First-principles data

formula	space group	functional	result	observed
MgHgS2	#122	HSE06	calculated smallest direct band-gap energy E_g,dir 2.26 eV; calculated E_g (with SOC) 2.25 eV	-
zinc-blende InSb	F-43m	r²SCANh	calculated smallest direct band-gap energy E_g,dir 0.47 eV; density 5.64 g cm⁻³; energy above the convex hull of competing phases -268 meV per atom	band gap 0.18 eV (sphalerite, at Γ), density 5.74 g/cm³ (zincblende, solid at the melting point)
Ag2GeTeS2	#9	HSE06	calculated smallest direct band-gap energy E_g,dir 1.43 eV	-
Cd4TeSe2S	#121	HSE06	calculated smallest direct band-gap energy E_g,dir 1.51 eV; calculated E_g (with SOC) 1.37 eV; density 5.40 g cm⁻³; energy above the convex hull of competing phases 13 meV per atom	-
NaTi(CO3)(PO4)	#4	HSE06	calculated smallest direct band-gap energy E_g,dir 4.63 eV	-
zircon-type ScVO4	-	HSE06	calculated smallest direct band-gap energy E_g,dir 4.25 eV; density 3.79 g cm⁻³; energy above the convex hull of competing phases -18 meV per atom	optical gap 3.49 eV (77 K, lowest band of the luminescence excitation spectrum), density 3600 kg/m³
HgZn3S4	#31	HSE06	calculated smallest direct band-gap energy E_g,dir 2.46 eV; calculated E_g (with SOC) 2.45 eV	-
BaAg2GeS4	#121	HSE06	calculated smallest direct band-gap energy E_g,dir 2.17 eV	-
LaSbS3	#14	HSE06	calculated smallest direct band-gap energy E_g,dir 2.51 eV; calculated E_g (with SOC) 2.24 eV	-
Pb3TeSe2	#164	HSE06	calculated smallest direct band-gap energy E_g,dir 0.90 eV	-
Pb6SiO8	#216	HSE06	calculated smallest direct band-gap energy E_g,dir 3.32 eV; calculated E_g (with SOC) 2.92 eV	-
Sr2H3I	#164	HSE06	calculated smallest direct band-gap energy E_g,dir 3.61 eV	-
LuTa3O9	P21/m	HSE06	calculated smallest direct band-gap energy E_g,dir 5.11 eV; calculated E_g (with SOC) 4.93 eV	-
PbCuAsO4	#2	HSE06	calculated smallest direct band-gap energy E_g,dir 3.48 eV; calculated E_g (with SOC) 3.04 eV	-
CaV2O6	C2/m	HSE06	calculated smallest direct band-gap energy E_g,dir 4.53 eV	-
Ca2TaMoO6	#11	r²SCAN+U+rVV10	calculated smallest direct band-gap energy E_g,dir 2.40 eV	-
spinel CdSc2S4	-	HSE06	calculated smallest direct band-gap energy E_g,dir 1.97 eV; calculated E_g (with SOC) 1.94 eV	optical gap 2.3 eV (spinel, optical absorption)
Y2GeO5	#15	HSE06	calculated smallest direct band-gap energy E_g,dir 5.87 eV	-
MgCl2·H2O	#62	HSE06	calculated smallest direct band-gap energy E_g,dir 7.07 eV	-
Na2PdSe2	#36	r²SCANh	calculated smallest direct band-gap energy E_g,dir 2.04 eV; calculated E_g (with SOC) 1.51 eV; density 4.60 g cm⁻³; energy above the convex hull of competing phases -42 meV per atom	-
K2GeTe4	#14	HSE06	calculated smallest direct band-gap energy E_g,dir 1.84 eV; calculated E_g (with SOC) 1.65 eV	-
ZnIn2SnO6	#146	r²SCAN	calculated smallest direct band-gap energy E_g,dir 1.95 eV	-
wurtz-stannite Cu2MgSiS4	-	HSE06+D3	calculated smallest direct band-gap energy E_g,dir 3.25 eV; density 3.52 g cm⁻³; energy above the convex hull of competing phases 2 meV per atom	band gap 3.2 eV (orthorhombic), density 3.392 g/cm³ (orthorhombic, from X-ray cell)
CdP4	#14	HSE06	calculated smallest direct band-gap energy E_g,dir 1.12 eV	optical gap 1.0 eV (monoclinic, polycrystal, 300 K, optical absorption edge)